DFT results

GeBi₄Te₇ (space group P3̄m1), Br(Te) center (site 3 of 4), substituted fraction x = 1/21 by hybrid DFT (HSE06) → calculated widest DOS gap near the Fermi level EF 0.721 eV, calculated electronic gap between occupied and empty levels 0.000 eV [measured: undoped GeBi4Te7 (P-3m1): band gap 0.21 eV (electrical resistivity)]
Ga₃Al₄N₇ (space group C2/m) by hybrid DFT (HSE06) → calculated widest DOS gap near the Fermi level EF 3.555 eV, calculated electronic gap between occupied and empty levels 3.555 eV
laurionite-type BaHOI, Ca(Ba) center, substituted fraction x = 1/8 by hybrid DFT (HSE06) → calculated widest DOS gap near the Fermi level EF 4.980 eV, calculated electronic gap between occupied and empty levels 4.980 eV
MnHfF6 (space group R-3) by DD-r²SCANH → calculated widest DOS gap near the Fermi level EF 9.518 eV, calculated electronic gap between occupied and empty levels 9.518 eV, highest spin magnetic moment among all atomic sites 4.535 Bohr magnetons
B3As2Sb (space group I-4m2), Sn substituting for As, 1 in 10 by hybrid DFT (HSE06) → calculated widest DOS gap near the Fermi level EF 1.330 eV, calculated electronic gap between occupied and empty levels 0.000 eV
HFeO₂ (space group P1), neutral Oᵢ center, 32-site supercell by HISS → calculated widest DOS gap near the Fermi level EF 4.344 eV, calculated electronic gap between occupied and empty levels 4.344 eV, total spin magnetic moment of the cell 0.000 Bohr magnetons, highest spin magnetic moment among all atomic sites 4.182 Bohr magnetons
CsH₆AsC₂Se₂ (space group C2/c), Bi(As) center, substituted fraction x = 1/4 by evGW0@r²SCAN → calculated widest DOS gap near the Fermi level EF 4.311 eV, calculated electronic gap between occupied and empty levels 4.311 eV
HSbS₂ (space group P1̄) by HSE06+D3(BJ) → calculated widest DOS gap near the Fermi level EF 1.934 eV, calculated electronic gap between occupied and empty levels 1.934 eV
MgCd₃S₄ (space group P4̄m2), Al(Mg) center, substituted fraction x = 1/4 by DFT (PBEsol) → calculated widest DOS gap near the Fermi level EF 1.341 eV, calculated electronic gap between occupied and empty levels 0.000 eV
CaZrTi2O7 (space group C2), N substituting for O (site 3 of 4), 1 in 21 by hybrid DFT (HSE06) → calculated widest DOS gap near the Fermi level EF 2.462 eV, calculated electronic gap between occupied and empty levels 2.462 eV, total spin magnetic moment of the cell 1 Bohr magnetons, highest spin magnetic moment among all atomic sites 0.667 Bohr magnetons
Rb₂PdF₂Cl₂ (space group Cmmm), Br(Cl) center, substituted fraction x = 1/8 by RS-DDH → calculated widest DOS gap near the Fermi level EF 5.359 eV, calculated electronic gap between occupied and empty levels 5.359 eV
Ag₃PtF₇ (space group Cm), neutral V(F) center (site 2 of 5), 33-site supercell by DFT (r2SCAN) → calculated widest DOS gap near the Fermi level EF 0.911 eV, calculated electronic gap between occupied and empty levels 0.325 eV
MoO₂ (space group Fm3̄m), P(O) center, substituted fraction x = 1/32 by HSEsol → calculated widest DOS gap near the Fermi level EF 1.872 eV, calculated electronic gap between occupied and empty levels 0.000 eV, total spin magnetic moment of the cell 31 Bohr magnetons
ZrGe₂Si₃N₈ (space group Imm2), C(N) center (next to 1 Ge and 3 Si), substituted fraction x = 1/16 by DD-r²SCANH → calculated widest DOS gap near the Fermi level EF 1.762 eV, calculated electronic gap between occupied and empty levels 0.000 eV, total spin magnetic moment of the cell 1 Bohr magnetons, highest spin magnetic moment among all atomic sites 0.332 Bohr magnetons
Y3Sc2In3N8 (space group C2/m), neutral In vacancy (site 1 of 2), 32-atom cell by AK13 → calculated widest DOS gap near the Fermi level EF 1.814 eV, calculated electronic gap between occupied and empty levels 0.000 eV
In₃GaAs₄ (space group P4̄m2), Zn(In) center (site 3 of 3), substituted fraction x = 1/12 by hybrid DFT (HSE06) → calculated widest DOS gap near the Fermi level EF 0.410 eV, calculated electronic gap between occupied and empty levels 0.000 eV [measured: undoped In0.75Ga0.25As (alloy, F-43m): band gap 0.57 eV (12 K, band-to-band photoluminescence peak)]
AgAl₃As₂Se₂ (space group P4̄m2), S(Se) center, substituted fraction x = 1/8 by DFT (r2SCAN) → calculated widest DOS gap near the Fermi level EF 1.656 eV, calculated electronic gap between occupied and empty levels 1.656 eV
Bi₂S₃ (space group P1̄) by DFT (PBEsol) → calculated widest DOS gap near the Fermi level EF 0.541 eV, calculated electronic gap between occupied and empty levels 0.541 eV [measured: Bi2S3 (Pnma): band gap 1.3 eV (298 K)]
Mg2Cd2S3Se (space group Cmmm), neutral S vacancy (next to 2 Cd and 4 Mg), 32-atom cell by r²SCAN+D4 → calculated widest DOS gap near the Fermi level EF 1.127 eV, calculated electronic gap between occupied and empty levels 1.127 eV
Na₂HgSnSe₄ (space group I4̄), Ag(Hg) center, substituted fraction x = 1/4 by DD-r²SCANH (remark: doubtful) → calculated widest DOS gap near the Fermi level EF 1.194 eV
cubic perovskite SrSiO₃, Y(Sr) center, substituted fraction x = 1/8 by HSE12s (remark: doubtful: the moment doesn't fit the electron count, so bands are partly filled on this k-mesh) → calculated widest DOS gap near the Fermi level EF 4.719 eV, calculated electronic gap between occupied and empty levels 0.000 eV, total spin magnetic moment of the cell 0.750 Bohr magnetons, highest spin magnetic moment among all atomic sites 0.045 Bohr magnetons
SrCaPI (space group R3m), Br(I) center, 25% Br-doped by DFT (r2SCAN) → calculated widest DOS gap near the Fermi level EF 1.925 eV, calculated electronic gap between occupied and empty levels 1.925 eV
CaSiN2 (space group Pna21), O substituting for N (site 1 of 2), 1 in 16 by BLYP → calculated widest DOS gap near the Fermi level EF 3.254 eV, calculated electronic gap between occupied and empty levels 0.000 eV [measured: undoped CaSiN2 (Pbca): optical gap 4.5 eV (at an unstated temperature, by diffuse reflectance)]
SrGe₂I₆, neutral V(I) center (next to 1 Ge and 2 Sr) in a sheet, 27-site supercell by DFT (PBEsol) → calculated widest DOS gap near the Fermi level EF 1.299 eV, calculated electronic gap between occupied and empty levels 0.684 eV